Within HSE06+D3(BJ), HfS₃ in P2₁/m, monoclinic (uniaxial strain ε = -3% along [010]) is found to have a calculated minimum direct band gap of 1.774 eV. Measurements on HfS3 (monoclinic ZrSe3-type, P21/m) find a smallest direct gap of 2.3 eV (nanostructure, UV-vis-NIR absorption).
Within r2SCAN, Li2PtO3 in C2/m (+2.25% uniaxial strain along [100]) is found to have a lowest Γ-point phonon frequency excluding acoustic modes (imaginary reported as negative) of 113.0 cm⁻¹, a mean electronic dielectric constant ε∞ of 5.072 and an isotropically averaged refractive index n(λ → ∞) of 2.252.
CuAu-ordered CuInS₂ was studied in vdW-DF2, where its calculated VBM–CBM gap equals 0.00 eV. Experiment gives CuInS2 (chalcopyrite, I-42d) a band gap of 1.5 eV.
Within PET-OMat-S+D3(BJ) (machine-learned potential), InGaSe₂I₂ in Cm, monoclinic (-0.75% equibiaxial strain in (010)) is found to have a lowest Γ-point phonon frequency excluding acoustic modes (imaginary reported as negative) of 26.89 cm⁻¹.
Within PBEsol, TbGeBi in Cmcm is found to have a heat of formation of -0.64 eV atom⁻¹.
sphalerite-type CdSe (uniaxial strain ε = +1.5% along [111]) was studied in r2SCAN, where its strain energy equals 1.078 meV atom⁻¹ and its uniaxial stress (tension positive) equals 0.906 GPa.
Within r2SCAN, BaSrAu₄Ag₂Zn₄ in C2/m, monoclinic (external pressure of 3 GPa) is found to have a near-Fermi-level density of states (DOS, window half-width ≈ 0.4 eV) of 0.339 states/eV per atom.
CsZnP in P-6m2 was studied in MACE-MPA-0+D3(BJ) (machine-learned potential), where its lowest Γ-point phonon frequency excluding acoustic modes (imaginary reported as negative) equals 69.40 cm⁻¹.